Simulation summary

| crystal | symmetry | system | lab value | method | remark | result |
|---|---|---|---|---|---|---|
| Ca₂NbO₃ | Immm, #71 | constrained to the Ca₂VO₃ lattice | - | r2SCAN meta-GGA | - | mean distance to the nearest neighbour 2.284 Å; mean distance from the Nb site to its 6 nearest neighbours 2.281 Å |
| nickel germanide | F4̄3m, #216 | - | - | DFT (PBEsol) | - | formation energy 0.31 eV per atom |
| Hf₂MoGe₂ | P4/mbm, #127 | - | - | r²SCAN+SOC | - | volume 17.3 Å³ per atom |
| Ga2PAs | Cm | +1% biaxial strain in the (010) plane | - | DFT-LDA | - | volume 21.2 Å³ per atom |
| ZrAu5Ag2 | I4/mmm | on the lattice of ZrPd5Ag2 | - | DFT (PBEsol) | - | density of states within about 0.2 eV of the Fermi level 0.359 states/eV per atom |
| neptunium monophosphide | P6₃/mmc, #194 | - | NpP (Fm-3m): ordered moment 2.2 μB (for Np) | DFT (PBEsol) | - | density of states within about 0.2 eV of the Fermi level 2.326 states/eV per atom; mean Fermi velocity 1.007 10⁵ m/s; spin polarisation near the Fermi level 80.17 %; shear modulus (Hill average) 41.14 GPa; Young's modulus (Hill average) 106.7 GPa; largest spin moment on one atom 3.220 μB |
| Ca₂PdAu₃In₂ | P3m1, #156 | - | - | DFT (PBEsol) | - | lowest optical phonon at the zone centre (negative if imaginary) 50.94 cm⁻¹ |
| Mn₂Rh₅Cu | I4/mmm, #139 | - | - | PET-OMat-S (machine-learned potential) | not the ground state | shear modulus (Hill average) 100.9 GPa; Young's modulus (Hill average) 252.0 GPa; highest zone-centre vibration of the computed cell 258.9 cm⁻¹; Poisson's ratio (Hill average) 0.249; longitudinal speed of sound in a polycrystal 5.358 km/s; transverse speed of sound in a polycrystal 3.098 km/s |
| TaMo₁₅ | Pm3̄m, #221 | +1.5% (001) biaxial strain | - | r2SCAN meta-GGA | doubtful | energy relative to the unstrained cell 12.62 meV/atom |
| GaGeP | P3m1, #156 | - | - | r2SCAN meta-GGA | - | onset of strong absorption (10 per μm) 2.349 eV; reflectance at 589 nm 37.26 %; refractive index at 589 nm 4.123; extinction coefficient at 589 nm 0.204; refractive index at 193 nm 1.293; extinction coefficient at 193 nm 2.869 |
| V2IrRh | Cmmm | +3.6% shear strain between [100] and [001] | - | HISS | - | density of states within about 0.2 eV of the Fermi level 0.158 states/eV per atom |
| SrAgBi | P6̄m2, #187 | - | - | PET-MAD-S 1.6 (machine-learned potential) | - | formation energy -0.68 eV per atom |
| Fe₂Co₇Pt₃ | Cm, #8 | -3% (001) biaxial strain | - | EAM (force field) | - | energy relative to the unstrained cell 23.23 meV/atom; mean in-plane stress, positive in tension -11.17 GPa |
| Sc₂SiSe | R3̄m, #166 | under uniaxial strain of +1.5% in the [112̄0] direction | - | HSE06 hybrid DFT | - | density of states within about 0.2 eV of the Fermi level 0.129 states/eV per atom |
| NiAg₅In₄ | C2/m, #12 | - | - | DFT (PBEsol) | - | formation energy 0.02 eV per atom |
| MgAc2O4 | I4/mmm | - | - | N12 | - | hole mass (harmonic mean over directions) 1.559 m_e; shear modulus (Hill average) 80.82 GPa; Young's modulus (Hill average) 203.8 GPa; elastic constant C11 255.9 GPa; elastic constant C12 66.38 GPa |